Simulation summary

When the (11$\bar{2}$0) surface plane of B$_{2}$CS [No. 160] (4.3 Å thin film) is calculated with GGA-PBEsol, the surface energy is 1.58 J/m².

We ran PBE+D3(BJ) on Br2CdCl2Mg [Cm, no. 8] and found that its calculated smallest direct gap is 3.554 eV.

We ran GGA-PBEsol on the (11$\bar{2}$0) surface plane of ordered LiCl$_{0.5}$Br$_{0.5}$ [No. 156] (4.0 Å thin film) and found that its surface energy is 0.18 J/m².

We ran r²SCAN on the (10-10) surface of wurtzite ZnO [P63mc] (11.4 Å film) and found that its mean distance to the nearest neighbour is 1.922 Å, its distance between the film's outermost nuclei is 9.338 Å and its shortest distance between two atoms is 1.850 Å.

We ran PBE+D3(BJ) on NbHf2S2Te4 [P3m1] and found that its density of states within about 0.4 eV of the Fermi level is 0.458 states/eV per atom.

We ran GGA-PBE on the (10$\bar{1}$0) surface plane of potassium fluorotitanate (K$_{2}$TiF$_{6}$) [No. 164] (15.1 Å thin film) and found that its mean distance to the nearest neighbour is 2.100 Å, its distance between the film's outermost nuclei is 13.27 Å and its shortest distance between two atoms is 1.871 Å.

When ThBiSe [P4/nmm] is calculated with GGA-PBEsol, the density of states within about 0.2 eV of the Fermi level is 0.503 states/eV per atom.

When an ultrathin sheet of WRe$_{2}$S$_{3}$Se$_{3}$ is calculated with GGA-PBE, the calculated band gap is 0.28 eV.

When an ultrathin sheet of 3R-molybdenum disulphide (layer count 3) is calculated with PBE+D3(BJ) (remark: doubtful), the ionization potential is 5.33 eV. Experiment gives MoS2 (2H monolayer, P63/mmc) an ionisation energy of 6.02 eV (monolayer, UPS).

We ran HSE03 on a neutral missing Sb atom (VSb) in Al$_{3}$SbAs$_{2}$ [No. 156] (supercell of 24 atoms) (remark: doubtful) and found that its net spin moment of the cell is 0.500 μB and its largest spin moment on one atom is 0.040 μB.

When ZrVF$_{6}$ [No. 139] is calculated with HSE, the calculated widest gap near the Fermi level is 3.183 eV, the calculated gap between filled and empty levels is 3.183 eV and the largest spin moment on one atom is 2.253 μB.

We ran GGA-PBE on Hf$_{3}$TiC$_{2}$N$_{2}$ [No. 99] and found that its volume is 11.7 Å³ per atom.

When the (111) surface plane of L12 ZrIr$_{3}$ [No. 221] (9.2 Å thin film) is calculated with GGA-PBE, the surface energy is 2.38 J/m².

When the (100) surface of CaAg [Cmcm] (8.2 Å film) is calculated with r²SCAN, the surface energy is 0.73 J/m².

We ran PET-OMat-S+D3(BJ) (machine-learned potential) on a neutral W vacancy (site 1 of 3) in W3MoS2Se6 [Pm] (24-atom cell, from the pure elements) and found that its formation energy is 4.90 eV.

When Mg$_{2}$SnGeO$_{6}$ [No. 146] is calculated with r²SCAN, the calculated widest gap near the Fermi level is 3.215 eV and the calculated gap between filled and empty levels is 3.215 eV.

When the (11-20) surface of Al2AsSb [P3m1] (8.4 Å film) is calculated with GGA-PBEsol, the mean distance to the nearest neighbour is 2.491 Å, the distance between the film's outermost nuclei is 7.225 Å and the shortest distance between two atoms is 2.419 Å.

When neutral antisite Te on the Zn sublattice (TeZn) (site 4 of 6) in Zn$_{6}$S$_{4}$SeTe [No. 156] (supercell of 36 atoms) is calculated with HSE06@PBE, the calculated widest gap near the Fermi level is 1.181 eV and the calculated gap between filled and empty levels is 1.181 eV.

When neutral antisite Nb on the Ta sublattice (NbTa) (site 1 of 2) in ordered Ta$_{0.75}$Nb$_{0.25}$S$_{2}$ [No. 12] (supercell of 24 atoms) is calculated with PBE+D3(BJ), the density of states within about 0.4 eV of the Fermi level is 0.451 states/eV per atom.

When an ultrathin sheet of BiSb$_{3}$Se$_{4}$Te$_{2}$ [No. 6] (layer count 2) is calculated with PBE+D3(BJ), the ionization potential is 5.15 eV.

When the (101) surface plane of ordered Na$_{2}$S$_{0.5}$Se$_{0.5}$ [No. 123] (7.7 Å thin film) is calculated with AM05, the surface energy is 0.24 J/m².

We ran GGA-PBE on the (010) surface plane of BaNi$_{2}$As$_{2}$ [No. 12] (8.4 Å thin film) and found that its work function is 3.79 eV.

When the (001) surface plane of bct indium (18.3 Å thin film) is calculated with GGA-PBE, the work function is 3.93 eV. When In (tetragonal, I4/mmm) is measured, the work function is 4.12 eV.

We ran r²SCAN on MgCdO2 [P3m1] and found that its hole mass (harmonic mean over directions) is 0.860 m_e.

When the (11-20) surface of InAl2As3 [P3m1] (8.2 Å film) is calculated with r²SCAN, the mean distance to the nearest neighbour is 2.464 Å, the distance between the film's outermost nuclei is 7.071 Å and the shortest distance between two atoms is 2.415 Å.

We ran GGA-PBEsol on the (100) surface plane of Ag$_{3}$Sn [No. 59] (4.8 Å thin film) and found that its surface energy is 0.79 J/m².

We ran r²SCAN on the (111) surface of Co [Fm-3m] (15.9 Å film) (remark: doubtful: it includes the strain energy of another functional's geometry) and found that its surface energy is 2.82 J/m². In experiments on Co (Fm-3m), the mean surface energy is 1.95 J/m² (solid at melting point).

We ran PW91 on the (100) surface plane of beta-manganese dioxide (6.7 Å thin film) (remark: not the ground state) and found that its work function is 6.75 eV. In the lab, MnO2 (β, P42/mnm) shows a work function of 5.38 eV (pyrolytic, high vacuum after heat treatment).

When ZrTi$_{2}$SnTe$_{8}$ [No. 10] is calculated with PBE+D3(BJ), the density of states within about 0.4 eV of the Fermi level is 0.512 states/eV per atom.

When the (100) surface plane of orthorhombic zinc germanium nitride (8.3 Å thin film) is calculated with GGA-PBE, the ionization potential is 5.51 eV.

When ordered CdS$_{0.2}$Te$_{0.8}$ [No. 160] is calculated with Stillinger-Weber (force field), the volume is 32.0 Å³ per atom.

We ran GGA-PBE on the (001) surface plane of nickel monosilicide (NiSi) [No. 59] (4.7 Å thin film) (remark: doubtful: it includes the strain energy of another functional's geometry) and found that its surface energy is 1.65 J/m².